At the r2SCANh level, KTbO2 (R-3m) shows an optical permittivity ε_opt of 3.28, a lowest Γ-point optical vibrational wavenumber of 101 cm⁻¹ and a highest Γ-point phonon frequency including LO–TO splitting of 528 cm⁻¹.
According to HSE06 hybrid DFT, Na2Sr3I8 (C2/m) has a computed VBM–CBM gap of 4.80 eV.
At the HSE06 hybrid DFT level, Al2GeS (I-42d) shows a computed min. direct gap of 2.14 eV and a computed SOC-corrected band gap of 1.76 eV.
According to r2SCAN meta-GGA, the (20-3) surface of MoGeAs (C2/m) has a workfunction of 4.78 eV.
According to r2SCAN meta-GGA, LiSm2FeO6 (P21/c) (remark: 4f moments left out) has a net magnetization of 0.00 μ_B/atom.
According to r2SCAN, for the best-conducting or the mean polarisation, ZrCu2Al5 (I4/mmm) (remark: above a zero of ε1 at 1.69 eV that is too damped to count) has an E_pl of the lowest plasmon mode (best-conducting or average polarization) of 16.81 eV.
At the r2SCAN meta-GGA level, CaCd2O3 (Cmcm) shows a density of 5.55 g cm⁻³, a decomposition energy ΔE_d (compound minus competing phases) of 69 meV atom⁻¹ and a cohesive energy per atom of 3.97 eV atom⁻¹.
According to HSE06 with spin-orbit coupling, AgTe2 (Pa-3) has an E_g (HSE06+SOC) of 0.00 eV and a HSE06 topological band gap of 0.00 eV.
According to HSE06 hybrid DFT, CaMg2Bi2 (P-3m1) has an E_f of -0.68 eV atom⁻¹.
At the r2SCAN+rVV10 level, KSbP2S6 (P21) shows a computed VBM–CBM gap of 2.48 eV. In the lab, it shows a band gap of 2.9 eV (powder, 295 K, UV-vis diffuse reflectance).
At the an independent-particle absorption spectrum (r2SCAN, shifted to HSE06's gap) level, Sr3GeO5 (I4cm) shows a computed absorption onset offset E_onset − E_g of 0.25 eV, a double refraction for 589 nm light of 0.018 and a refractive index at a wavelength of 589 nm of 1.83.
According to r2SCANh, Rb2MoO4 (C2/m) has a computed VBM–CBM gap of 5.83 eV.